Calculated properties

BiTiO3 in Pm-3m, at 2 GPa
functional: LDA
near-Fermi-level density of states (DOS, window half-width ≈ 0.2 eV): 0.444 states/eV per atom

MoP in P-6m2, -0.8% uniaxial strain along [0001]
functional: GGA-PBE
near-Fermi-level density of states (DOS, window half-width ≈ 0.2 eV): 0.418 states/eV per atom
⟨v_F⟩: 5.883 10⁵ m/s
strain energy E_s: 1.189 meV per atom
uniaxial stress (tension positive): -3.178 GPa

Cd5Al3 in F222
functional: GGA-PBEsol
remark: doubtful
near-Fermi-level density of states (DOS, window half-width ≈ 0.2 eV): 0.359 states/eV per atom

ZrSnSe4, sheet, on the lattice of ZrSnS4
functional: revPBE
near-Fermi-level density of states (DOS, window half-width ≈ 0.2 eV): 0.215 states/eV per atom

PtIrSi in Pm
functional: RPBE
near-Fermi-level density of states (DOS, window half-width ≈ 0.2 eV): 0.603 states/eV per atom

Y3Hf3CoHg2 in Amm2, -2.4% uniaxial strain along [010]
functional: r²SCAN
near-Fermi-level density of states (DOS, window half-width ≈ 0.2 eV): 1.165 states/eV per atom

Ni2CuAl3 in P4mm, +0.8% uniaxial strain along [001]
functional: LAK
near-Fermi-level density of states (DOS, window half-width ≈ 0.2 eV): 0.348 states/eV per atom

manganese aluminium boride MAB phase
functional: GGA-PBE
near-Fermi-level density of states (DOS, window half-width ≈ 0.2 eV): 0.507 states/eV per atom
spin polarisation of the electronic states near the Fermi level: 30.63 %
largest atomic spin magnetic moment: 0.413 μ_B
observed: ordered moment 0.71 μB (for Mn, 1.6 K, neutron powder diffraction)

NdAu2Ge2 in I4/mmm
functional: GGA-PBEsol
near-Fermi-level density of states (DOS, window half-width ≈ 0.2 eV): 1.322 states/eV per atom
spin polarisation of the electronic states near the Fermi level: 77.56 %
largest atomic spin magnetic moment: 3.126 μ_B

ZrMoSiGe in Pmmm, at 3 GPa
functional: GGA-PBEsol
near-Fermi-level density of states (DOS, window half-width ≈ 0.2 eV): 0.544 states/eV per atom
⟨v_F⟩: 5.549 10⁵ m/s

LaScFe4 in F-43m
functional: RPBE
near-Fermi-level density of states (DOS, window half-width ≈ 0.2 eV): 0.962 states/eV per atom
spin polarisation of the electronic states near the Fermi level: -43.02 %
largest atomic spin magnetic moment: 2.120 μ_B

Ta2NbC3 in P-62m, on the lattice of Ta2NbN3
functional: GGA-PBEsol
near-Fermi-level density of states (DOS, window half-width ≈ 0.2 eV): 0.612 states/eV per atom